First-principles data

1. Si2SeCTe5 (P3m1): rVV10 (remark: doubtful: the result may have an error that comes from the set-up or the analysis) average distance from the Si site to its first coordination shell 2.926 Å
2. rock-salt tantalum nitride: LDA Fermi-surface average of vF 10.58 10⁵ m/s
3. Al5InTe3Se3, sheet, +4% biaxial strain in its plane: LDA harmonic mean of the directional hole effective masses 2.131 m0, ΔE vs. the undeformed cell 25.96 meV/atom, avg. in-plane σ2D (tension > 0) 2.889 N/m
4. TaNbN2 (P3m1), -2% uniaxial strain along [11-20]: PBEsol density of states within about 0.4 eV of the Fermi energy 0.182 states/eV per atom, ΔE vs. the undeformed cell 7.482 meV/atom, σ (uniaxial, tension positive) -11.30 GPa
5. MgCdHF3 (Cmcm): PBEsol ρ 4.325 g/cm3, ⟨dNN⟩ 1.903 Å, lattice constant a 6.927 Å, cell length b 6.484 Å, c lattice constant 6.657 Å, average distance from the Cd site to its first coordination shell 1.780 Å
6. Ti2SiGe3 (Cm): PBE volume 18.1 Å³ per atom
7. beta-beryllium oxide, +2% biaxial strain in the (001) plane: r²SCAN calculated minimum direct band gap 7.826 eV [lab value: unstrained BeO (P63mc): band gap = 10.5 eV]
8. Y6ScAlN8 (P2/m), +1.5% uniaxial strain along [100]: LDA (remark: doubtful: the gap is so narrow that the bands may be crossed or inverted) calculated band gap 0.05 eV
9. Li2HfO3 (lithium hafnate) (C2/c): MACE-MPA-0 (machine-learned potential) ΔEf -2.96 eV/atom [lab value: formation enthalpy = -1774 kJ/mol (monoclinic, 298 K)]
10. Nb2HfCN2 (I4/mmm): PBE (remark: doubtful: it includes the strain energy of another functional's geometry) ΔEf -1.16 eV/atom
11. vacancy-ordered double perovskite rubidium hexachlorostannate, -3% uniaxial strain along [110]: PBEsol ρ 3.284 g/cm3, ⟨dNN⟩ 2.671 Å, distance from chlorine to the closest atom in its first coordination shell 2.440 Å, longest center-to-vertex distance in the Cl coordination polyhedron 2.452 Å, mean ε_trans 0.791 %
12. HfZrTi2O8 (Cmm2), +1% uniaxial strain along [100], other dimensions held: PBEsol harmonic mean of the directional hole effective masses 2.572 m0, ΔE vs. the undeformed cell 1.521 meV/atom, σ (uniaxial, tension positive) 4.182 GPa
13. AlN (F-43m), +1% biaxial strain in the (111) plane: PW91 calculated minimum direct band gap 3.822 eV [lab value: AlN (F-43m): smallest direct gap = 5.93 eV (film, spectroscopic ellipsometry)]
14. AlP5N6 (P-6m2): PBE+D3(BJ) ρ 2.887 g/cm3, ⟨dNN⟩ 1.826 Å, lattice constant a 2.906 Å, c lattice constant 20.91 Å, average distance from the P site to its 3 nearest neighbors 1.877 Å
15. NbW6 (Fmmm), -3% uniaxial strain along [100], other dimensions held: LAK calculated band gap 0.00 eV
16. CoPd (R-3m): PW91 volume 13.4 Å³ per atom
17. HgS (mercury sulfide) (P63mc): LDA volume 24.8 Å³ per atom [lab value: HgS (F-43m): volume = 25.05 Å³/atom (diffraction)]
18. SnGeSi2O8 (Imm2), -1% biaxial strain in the (001) plane: SevenNet-l3i5 (machine-learned potential) ΔE vs. the undeformed cell 1.865 meV/atom, ⟨σ∥⟩ (tension positive) -3.165 GPa
19. RuFe2Pd (P4/mmm): AM05 (remark: doubtful) density of states within about 0.4 eV of the Fermi energy 1.260 states/eV per atom, maximum spin magnetic moment on a single atom 2.787 μB
20. TiO2 (titanium dioxide) (P6222), +4.5% shear strain between [1-100] and [11-20]: HSE06 calculated band gap 5.06 eV [lab value: unstrained TiO2 (anatase, I41/amd): band gap = 3.2 eV (bulk value)]
21. PbSnO2 (Pma2), +1% biaxial strain in the (001) plane: rev-vdW-DF2 harmonic mean of the directional hole effective masses 1.256 m0, ΔE vs. the undeformed cell 0.805 meV/atom, ⟨σ∥⟩ (tension positive) 0.922 GPa
22. PbPt3S4 (Pmmm): PBEsol volume 21.0 Å³ per atom
23. Si2GeN4 (P1), -0.5% uniaxial strain along [010]: PET-OMat-S (machine-learned potential) ΔE vs. the undeformed cell 0.242 meV/atom, σ (uniaxial, tension positive) -1.394 GPa
24. Cs2PbGeI6 (Fm-3m), +2% biaxial strain in the (001) plane: HSE06@PBE calculated band gap 1.25 eV
25. Au2Bi (Fd-3m): revTPSS ΔEf -0.07 eV/atom
26. SiSn (I-4m2): GFN1-xTB (tight binding) volume 27.1 Å³ per atom
27. HfNiSi2 (Pmma), at 12 GPa: BLYP density of states within about 0.2 eV of the Fermi energy 0.485 states/eV per atom
28. Sc4AlGaN6 (C2/m), +2.4% biaxial strain in the (001) plane, other dimensions held: PBEsol softest optical mode frequency at q = 0 (negative if unstable) -35.40 cm⁻¹, mean high-frequency relative permittivity 9.569, zero-frequency electronic refractive index (directional average) 3.094
29. NbV2MoO6 (R3): SCAN (remark: doubtful) maximum spin magnetic moment on a single atom 2.087 μB
30. Zr4SSeTe6 (P3m1): optB88-vdW (remark: doubtful: it includes the strain energy of another functional's geometry) ΔEf -1.04 eV/atom
31. Ag11CuSn4 (Pm), -2% biaxial strain in the (001) plane: PBE lattice constant a 5.113 Å, cell length b 4.699 Å, c lattice constant 12.52 Å, ρ 9.523 g/cm3, ⟨dNN⟩ 2.910 Å, distance from silver to the closest atom in its first coordination shell 2.865 Å
32. AlInGa2O6 (P-3m1): PBEsol average electron effective mass 0.24 m0